How well do first-principles methods describe Cu2(SeO3)2·H2O (P21/c)?

### Volume
| source | value | notes |
|---|---|---|
| r2SCAN+U | 11.89 Å³/atom | calculated |
| DFT-r2SCAN | 11.87 Å³/atom | calculated |
| measured | 11.85 Å³/atom | diffraction |